Calculated properties

According to rVV10, A15 trichromium silicide has an elastic tensor component C$_{33}$ of 485 GPa, an elastic tensor component C$_{44}$ of 142 GPa and an elastic tensor component C$_{66}$ of 142 GPa. Experiment gives Cr3Si (Pm-3n) a C44 of 129 GPa. At the rVV10 level, cesium tetrachlorocuprate(II) (Pnma, orthorhombic) (remark: in its own antiferromagnetic order) shows a net spin moment of 0.00 Bohr magnetons per atom. As measured, Cs2CuCl4 (I4/mmm) has a saturation moment per atom of 0.1457 μB (along c, 2 K, magnetometry). According to vdW-DF3-opt2, CsCl-type CsBr (Pm-3m) has a unit-cell edge length a of 4.248 Å. Experiment gives it a = 4.29 Å (cubic CsCl type, quoted experimental value). According to vdW-DF2, cubic zirconium dioxide has an ω$_{TO}$(Γ) of 206 cm⁻¹. Experiment gives it a zone-centre TO phonon of 354 cm⁻¹ (fluorite). According to PBE+U, BaV2O6·H2O (P212121) has an elastic tensor component C$_{33}$ of 21.6 GPa, an elastic tensor component C$_{44}$ of 10.1 GPa and an elastic tensor component C$_{66}$ of 22.3 GPa. According to GGA-PBEsol, half-Heusler zirconium nickel tin has a shear modulus of a randomly oriented polycrystal of 80.0 GPa, an E (polycrystalline average) of 200 GPa, a Poisson coefficient ν in the isotropic approximation of 0.253, an elastic tensor component C$_{11}$ of 259 GPa, an elastic tensor component C$_{12}$ of 73.3 GPa and an elastic tensor component C$_{13}$ of 73.3 GPa. Experiment gives ZrNiSn (F-43m) a shear modulus of 85 GPa (half-Heusler, isotropic polycrystal, printed as c44, RUS), a Young's modulus of 214 GPa (half-Heusler, polycrystal, RUS) and a Poisson's ratio of 0.262 (half-Heusler, polycrystal, RUS). At the r2SCANh level, perovskite neodymium scandate shows a V/N of 12.9 Å³/atom. When it is measured, the volume is 12.91 Å³/atom (diffraction). According to B3LYP, defect chalcopyrite HgIn2Te4 (I-4) has a V/N of 39.1 Å³/atom. As measured, it has a volume of 33.81 Å³/atom (diffraction). At the r²SCAN level, Fe2P-type Pd$_{2}$Ge shows a unit-cell edge length a of 6.671 Å and a length of lattice vector c of 3.514 Å. Experimentally, it has a = 6.712, c = 3.408 Å (Fe2P type). According to r2SCAN0, lime (CaO) has an ω$_{TO}$(Γ) of 297 cm⁻¹. As measured, it has a zone-centre TO phonon of 286 cm⁻¹ (cubic, infrared reflectance). According to HSE, rock-salt lithium chloride has a calculated smallest direct band-gap energy E$_{g}$,dir of 7.78 eV. As measured, LiCl (Fm-3m) has a band gap of 9.5 eV (rock-salt, approximate). At the HSE06+D3 level, NaCl-type potassium iodide shows a V/N of 41.2 Å³/atom. In experiments on it, the volume is 43.78 Å³/atom (diffraction). At the vdW-DF-cx level, LaOBr (P4/nmm) shows a calculated smallest direct band-gap energy E$_{g}$,dir of 3.60 eV. In experiments on LaOBr (P4/nmm), the optical gap is 5.35 eV (powder, diffuse reflectance edge). According to HSEsol, zinc-blende ZnSe (F-43m) has an elastic tensor component C$_{33}$ of 93.3 GPa, an elastic tensor component C$_{44}$ of 41.5 GPa and an elastic tensor component C$_{66}$ of 41.5 GPa. Experiment gives ZnSe (F-43m) a C44 of 41.2 GPa. According to r2SCAN+rVV10, B11 ZrAg has a cohesive energy of 4.70 eV/atom. According to r²SCAN, pyrite iron(II) disulfide (Pa-3, cubic) has an elastic tensor component C$_{33}$ of 407 GPa, an elastic tensor component C$_{44}$ of 121 GPa and an elastic tensor component C$_{66}$ of 121 GPa. In experiments on FeS2 (Pa-3), the C44 is 105.4 GPa (pyrite, single crystal, approximate, bending and torsion). At the PBE+D3 level, tetragonal pentamolybdenum trisilicide shows a V/N of 14.0 Å³/atom. In experiments on it, the volume is 14.17 Å³/atom (diffraction). At the r2SCAN+rVV10 level, barium zinc pyrophosphate (P-1, triclinic) shows a cohesive energy of 5.49 eV/atom. At the r2SCANh level, chalcopyrite silver indium diselenide (I-42d, tetragonal) shows a ΔE$_{f}$ of -0.58 eV/atom. Experimentally, it has a formation enthalpy of -241.8 kJ/mol. According to MS2, strontium tetraborate (Pmn2$_{1}$, orthorhombic) has a ΔE$_{f}$ of -2.68 eV/atom. Experimentally, it has a formation enthalpy of -3332.6 kJ/mol (orthorhombic, 298 K). At the vdW-DF2 level, Re$_{2}$C (P6$_{3}$/mmc, hexagonal) shows a K$_{0}$ of 335 GPa. In the lab, it shows a bulk modulus of 405 GPa (powder XRD under compression). According to HSE06 with spin-orbit coupling, chalcostibite copper antimony disulfide (at the r2SCAN+rVV10 geometry) has a calculated smallest direct band-gap energy E$_{g}$,dir of 1.64 eV. Experiment gives it a smallest direct gap of 1.6 eV (300 K, optical absorption). According to r²SCAN, Cr5Ge3 (I4/mcm) has a ΔE$_{f}$ of -0.02 eV/atom. At the PBE+D3 level, BaNd2Ti3O10 (P21/m) shows a unit-cell edge length a of 7.723 Å, a b-axis length of 7.618 Å, a length of lattice vector c of 14.345 Å and a lattice parameter β of 97.64 degrees.